Benchmark for C8H12I2 (C2/c)

Volume
- calculated, r²SCAN+rVV10: 11.56 Å³/atom
- expt.: 12.20 Å³/atom (143 K, diffraction)